Computed values

trigonal Ge₃Ga₃Sb₃SeS₂ in P31m, +2% uniaxial strain along [11-20] by rVV10 => elastic strain energy 2.021 meV/atom, uniaxial tensile stress (negative in compression) 1.187 GPa
Hg4SSe2Te in C2/m by DFT (PBEsol) (remark: without LO-TO splitting) => ω_max(Γ) 171 cm^-1
monoclinic Ca₂In₃GaTe₈ in Pm, +3.6% biaxial strain in the (010) plane by PET-OMat-S (machine-learned potential) => elastic strain energy 13.31 meV/atom, average in-plane normal stress (+ tensile, − compressive) 1.535 GPa
orthorhombic LaGaO₃ in Pnma, +0.75% biaxial strain in the (001) plane by HSE06 hybrid DFT => calculated Eg^dir 5.500 eV [lab value: unstrained LaGaO3 (orthorhombic perovskite, Pnma): band gap 4.4 eV]
Hf2CuPd in Fm-3m by vdW-DF-cx => volume 17.1 A^3/atom
HgMg3O4 in P-4m2 by HSE06 hybrid DFT => density ρ 5.346 g/cm³, mean distance to the closest neighbouring atom 2.010 Å, lattice parameter a 3.317 Å, c-axis length 9.529 Å, average Hg-site bond length (4 nearest neighbors) 2.246 Å
orthorhombic SnPbGe₂ in Pmc2₁, +1.6% biaxial strain in the (001) plane by DFT (PBEsol) => volume 30.7 A^3/atom
hexagonal NaZnAs in P6₃mc by PET-OMat-S (machine-learned potential) => volume 19.7 A^3/atom
HfSi3O8 in Immm by PET-OMAD-S (machine-learned potential) (remark: doubtful: the cell and its end members may not have kept one structure) => formation energy referenced to the P42/mnm phases of SiO₂ and HfO₂ 154.6 meV/atom
orthorhombic HfZr₂Co₃Zn₃In₃ in Imm2 by DFT (PBEsol) => E_form -0.22 eV per atom
orthorhombic K₂CuI in Cmcm by r2SCAN meta-GGA (remark: without LO-TO splitting) => ω_max(Γ) 212 cm^-1
monoclinic GaSc₂In₂N₅ in C2/m by HSE06 hybrid DFT => calculated energy band gap 2.50 eV
trigonal SnGe₆Si in P3m1 by DFT-LDA => volume 23.6 A^3/atom
tetragonal Na₂Ca₂AsP in P4̄m2 by optB86b-vdW => formation energy referenced to the F4̄3m phases of NaCaP and NaCaAs 2.135 meV/atom
Al2PSb in Pmc21 by r2SCAN0 => calculated energy band gap 2.34 eV
orthorhombic Ti₂W₃C₅ in Amm2 by MACE-MPA-0 (machine-learned potential) => GH 155.7 GPa, E_VRH 407.3 GPa, ν (Hill average) 0.308, vL (polycrystal) 7.067 km s⁻¹, shear sound speed (polycrystalline) 3.724 km s⁻¹, Debye temperature from elastic constants 566.8 K
orthorhombic Mg₂CdO₃ in Immm by HSE06 hybrid DFT (remark: doubtful: it includes the strain energy of another functional's geometry) => E_form -1.51 eV per atom
β-PbO in Pbcm by HSE06+BSE => n at 589 nm including e–h interaction 2.937 [lab value: refractive index 2.61 (massicot, at 589 nm)]
orthorhombic La₂S₂Se in Immm by PET-OMAD-S (machine-learned potential) => volume 32.7 A^3/atom
tetragonal AuAg₃ in I4/mmm by EAM (force field) (remark: without LO-TO splitting) => ω_max(Γ) 172 cm^-1
cubic perovskite BaFeO₃, -1.2% biaxial strain in the (111) plane by PET-OMat-S (machine-learned potential) => volume 12.8 A^3/atom [lab value: unstrained BaFeO3 (R3m): volume 13.08 Å³/atom (293 K, diffraction)]
SrCaCo4Ge4 in Cmmm by DFT (PBEsol) => volume 16.2 A^3/atom
AuAlS2 in I-42d by DFT (PBEsol) (remark: without LO-TO splitting) => ω_max(Γ) 438 cm^-1
monoclinic BaSr₂CaSe₄ in P2/m by DFT (PBEsol) => E_form -2.04 eV per atom
Ca2Sc6O in Fm-3m by MS0 => calculated energy band gap 0.00 eV
tetragonal Cs₂SrF₄ in I4/mmm, at 2 GPa by r2SCAN+D4 => calculated energy band gap 6.70 eV
tetragonal Ni₂CuSn in I4/mmm by HSE06 hybrid DFT (remark: doubtful: it relaxed to a cell whose proportions differ from the given one's by over 8%; without LO-TO splitting) => ω_max(Γ) 236 cm^-1
NbRhGe in F-43m by PET-OMAD-S (machine-learned potential) => E_form -0.60 eV per atom
hexagonal LaRh₂Zn₃ in P6/mmm by HSE06 hybrid DFT => calculated energy band gap 0.00 eV
InPtPd2 in P4/mmm by SOGGA11 => Debye temperature from elastic constants 258.2 K
LaYIn2O6 in Pmn21 by r2SCAN meta-GGA => avg. distance from Y to its 8 NNs 2.520 Å
tetragonal ScZrTi₂Bi₂ in I4mm by MACE-MPA-0 (machine-learned potential) => volume 22.1 A^3/atom